Calculated properties

formula	symmetry	case	theory	remark	result	experiment
simple cubic Sb	-	-	LDA	-	Poisson's ratio (Voigt–Reuss–Hill average) 0.311	Sb (R-3m): Poisson's ratio = 0.33 (293 K)
Sr2KAsCl2	#187	-	GW (G0W0 from LDA)	-	calculated min. direct gap 0.886 eV	-
AlIn3N4	#7	-	PBEsol	-	calculated min. direct gap 0.431 eV	-
GaCuBr4	#12	-1% strain applied along the [010] axis	PBE+D3(BJ)	doubtful	uniaxial stress (tension positive) -0.547 GPa	-
Sn2RbCsBr6	#123	-	HSE06@PBE	-	calculated band gap 1.05 eV	-
HgZnSe2	P3m1	on the lattice of HgZnS2	SevenNet-0 (machine-learned potential)	without LO-TO splitting	highest optical phonon frequency at Γ 234 cm-1	-
ZnHgTe2	#115	-	PBEsol	-	atomic volume 31.0 Å3/atom	-
cubic TiSrO3	#221	-0.8% strain applied along the [110] axis	rigid-ion Morse (force field)	-	atomic volume 12.0 Å3/atom	unstrained TiSrO3 (Pm-3m): volume = 11.85 Å³/atom (diffraction)